1. tetragonal HfZr₂TiN₄ (P4mm, #99): PET-OMat-S (machine-learned potential) energy of formation -1.78 eV/atom
2. tetragonal BiOCl (P4/nmm), sheet, 1 layer: LDA (remark: doubtful: it includes the strain energy of another functional's geometry) energy of formation -1.48 eV/atom
3. tetragonal ZrNiSi (P4/nmm, #129): GGA-PBEsol energy of formation -0.94 eV/atom
4. trigonal CoNiCu₂ (P3m1, #156): N12 (remark: doubtful: it includes the strain energy of another functional's geometry) energy of formation 0.05 eV/atom
5. monoclinic GaAl₄PAs₄ (Cm, #8): GAM energy of formation 0.04 eV/atom
6. monoclinic TaSn₂Se₆ (C2/m, #12), sheet, 1 layer: r²SCAN (remark: doubtful: it includes the strain energy of another functional's geometry) energy of formation -0.54 eV/atom
7. In2PAs (Pmn21): PET-MAD-S 1.6 (machine-learned potential) energy of formation -0.37 eV/atom
8. triclinic MgAgPdAl₂ (P-1, #2): SOGGA energy of formation -0.37 eV/atom
9. tetragonal ZrCo₂Ni₄ (I4/mmm, #139): HSE (remark: doubtful: it includes the strain energy of another functional's geometry) energy of formation -0.18 eV/atom
10. orthorhombic BaSr₂Au₃In₉ (Fmm2, #42): PET-OMAD-S (machine-learned potential) energy of formation -0.48 eV/atom
11. monoclinic K₃NaAu₂As₂ (Pm, #6): LDA (remark: doubtful: it includes the strain energy of another functional's geometry) energy of formation -0.48 eV/atom
12. tetragonal HfNiSi₂ (P4/nmm, #129): LDA (remark: doubtful: it includes the strain energy of another functional's geometry) energy of formation -0.71 eV/atom
13. trigonal CuPdAu₇ (P312, #149): r²SCAN energy of formation -0.04 eV/atom
14. NbPdSi (Pnma): optB88-vdW (remark: doubtful: it includes the strain energy of another functional's geometry) energy of formation -0.57 eV/atom
15. tetragonal WNi₂Cu (P4/mmm, #123): WC (remark: doubtful: it includes the strain energy of another functional's geometry) energy of formation -0.01 eV/atom
16. two-layer pseudowollastonite (CaSiO₃): HSE energy of formation -3.12 eV/atom; vs measured: formation enthalpy -1628 kJ/mol (298 K, Kubaschewski's thermochemical tables)